Q: What does PET-OMAD-S+D3(BJ) (machine-learned potential) give for Hf₃S₈Ti (P-3m1, #164)?
A: The average volume per atom is 19.4 Å^3/atom.

Q: What does non-SCC DFTB (tight binding) give for low quartz (O₂Si)?
A: The average volume per atom is 12.3 Å^3/atom.
Measurements on it find a volume of 12.56 Å³/atom (298 K, diffraction).

Q: What does PET-OMAD-S+D3(BJ) (machine-learned potential) give for MgTe (F-43m, #216)?
A: The average volume per atom is 32.0 Å^3/atom.
When MgTe (P63mc) is measured, the volume is 32.42 Å³/atom (diffraction).

Task: estimate the DFT-r2SCAN result for YCu (Pm-3m).
Answer: average volume per atom 20.8 Å^3/atom

Q: What does MACE-MPA-0 (machine-learned potential) give for Cd₂Cl₆KRb (P4/mmm, #123)?
A: The average volume per atom is 29.5 Å^3/atom.

Q: What does DFT (LDA) give for Hf₂S₆Zr (R-3, #148)?
A: The average volume per atom is 20.7 Å^3/atom.

Task: estimate the DFT-PBEsol result for Li2TaNbO6 (R3).
Answer: average volume per atom 11.1 Å^3/atom

Q: What does DFT-PBEsol give for WC-type NNb?
A: The average volume per atom is 10.7 Å^3/atom.
Experimentally, it has a volume of 10.44 Å³/atom (diffraction).